Computed values

| compound | symmetry | method | remark | result | measured |
|---|---|---|---|---|---|
| CrO3Zn | C2/c, No. 15 | r2SCAN+U | - | bulk modulus B 177 GPa | - |
| Ba3NiSr | Cc, No. 9 | r2SCAN+rVV10 | - | V/N 49.5 A^3/atom | - |
| Pd4PtSb2 | P4/mmm, No. 123 | r2SCAN | - | density of states at the Fermi level with spin-orbit coupling 0.53 per eV per atom | - |
| HfMgPtRu | F-43m, No. 216 | r2SCAN | - | bare plasma frequency ωpl 2.17 eV; root-mean-square Fermi velocity 5.64 ×10⁵ m/s; ρ0λ product 62.5 ×10⁻¹⁶ Ω m² | - |
| Ca3Mg4In4 | Immm | r2SCAN | - | In 5s orbital occupancy per atom 1.6; indium 5s band centre (filled states only, Fermi level at zero) -5.47 eV; In 5p orbital occupancy per atom 3.4; indium 5p band centre (filled states only, Fermi level at zero) -1.58 eV | - |
| Ca2TiTaO6 | P21/m | r2SCAN+U | - | C44 97.6 GPa; C55 98.2 GPa; C66 78.4 GPa; C15 4.5 GPa; C25 -3.9 GPa; C35 -2.2 GPa | - |
| Hf9TiIn2 | P4/mmm | r2SCAN | - | mean Hf Bader volume 21.0 Å³; mean Ti Bader volume 14.8 Å³; mean In Bader volume 26.6 Å³ | - |
| AgAl11Mg17 | Cm, No. 8 | r2SCAN | - | mean Bader effective charge QB of Mg 1.38 e; mean Bader effective charge QB of Ag -2.79 e; mean Bader effective charge QB of Al -1.87 e | - |
| CFe2SiZr | Cmcm, No. 63 | r2SCAN | - | mean Zr Bader volume 12.7 Å³; mean Fe Bader volume 11.5 Å³; mean Si Bader volume 14.7 Å³; mean C Bader volume 12.2 Å³ | - |
| Bi2InPd5 | I4/mmm, No. 139 | r2SCAN | - | G 17.7 GPa; elastic modulus (E) 50.4 GPa; Poisson coefficient 0.42; crystal density 11.9 g/cm3; bulk modulus B 102 GPa; universal elastic anisotropy index 6.7 | - |
| YAl3Ge3 | R-3 | r2SCAN | - | unscreened Drude plasma energy 1.69 eV; minimum principal-axis bare plasma energy ħω_p,min 1.48 eV; lowest plasmon energy 15.26 eV; solar absorptance αs (opaque) 54 %; T_vis of a 10 nm film 25 %; energy width ΔE of the hyperbolic window 0.00 eV | - |
| CaMgZn | P21/c, No. 14 | r2SCAN | - | unscreened Drude plasma energy 3.98 eV; minimum principal-axis bare plasma energy ħω_p,min 3.26 eV; lowest plasmon energy 10.64 eV; plasmonic figure of merit −ε′/ε″ at 633 nm 1.7; solar absorptance αs (opaque) 23 %; T_vis of a 10 nm film 39 % | - |
| Au2Sr5 | C2/c, No. 15 | r2SCAN | - | V/N 39.3 A^3/atom | - |
| SmLuS3 | Cmcm | r2SCAN shifted to the HSE06 gap | 4f levels left out | calculated absorption threshold measured from the band-gap energy 1.08 eV; direct absorption onset at α = 10 μm⁻¹ 3.21 eV; absorption coefficient at 589 nm from direct transitions 0.046 per μm; limiting efficiency of a 0.5-micrometre-thick solar cell based on the direct absorption spectrum 6.9 % | - |
| AuBaCa | Pbca, No. 61 | r2SCAN | - | mean Ba Bader volume 36.6 Å³; mean Ca Bader volume 19.5 Å³; mean Au Bader volume 52.5 Å³ | - |
| AgPdY | Cmcm, No. 63 | r2SCAN | - | energy width ΔE of the hyperbolic window 0.00 eV; mean interband ε″ (800–2500 nm) 40 | - |
| BaCa2PdY | P4/mmm, No. 123 | r2SCAN | - | absorption cross section per unit volume of a small sphere in water from 400 to 700 nm 39 μm²/μm³; absorption cross section per unit volume of a small sphere in water from 700 to 1350 nm 7.9 μm²/μm³ | - |
| Ag7SSe3 | Cm, No. 8 | r2SCAN | - | maximum ρλ over the transport axes 146 ×10⁻¹⁶ Ω m² | - |
| F6InK3 | Pn-3, No. 201 | r2SCAN+SOC | - | valence-band spin splitting 0.00 meV; spin-splitting parameter α of the valence band 0.00 eV Å; conduction band spin-splitting energy 0.00 meV; linear spin-splitting coefficient of the conduction band 0.00 eV Å | - |
| tetradymite Bi2STe2 | - | GW (G0W0 from r2SCAN) | - | calculated VBM–CBM gap 0.85 eV | band gap 0.22 eV (polycrystal, from the Seebeck coefficient against temperature) |
| Cu2Ga3Hf2 | Cmcm, No. 63 | r2SCAN | - | mean Hf Bader volume 15.2 Å³; mean Cu Bader volume 14.0 Å³; mean Ga Bader volume 17.7 Å³ | - |
| Ag5GaMgZn2 | Cmc21, No. 36 | r2SCAN | - | Ga 4p orbital occupancy per atom 2.7; gallium 4p band centre (filled states only, Fermi level at zero) -3.32 eV | - |
| Br6Co2Sr | C2/c, No. 15 | r2SCAN+U+rVV10 | - | mean Sr Bader volume 19.7 Å³; mean Co Bader volume 14.1 Å³; mean Br Bader volume 37.5 Å³ | - |
| GaTcTi2 | P4/mmm, No. 123 | r2SCAN | - | imaginary part of the dielectric constant due to interband transitions at 0.5 eV 27; imaginary part of the dielectric constant due to interband transitions at 0.75 eV 26; imaginary part of the dielectric constant due to interband transitions at 1 eV 29; imaginary part of the dielectric constant due to interband transitions at 1.25 eV 32; imaginary part of the dielectric constant due to interband transitions at 1.5 eV 27; imaginary part of the dielectric constant due to interband transitions at 2 eV 27 | - |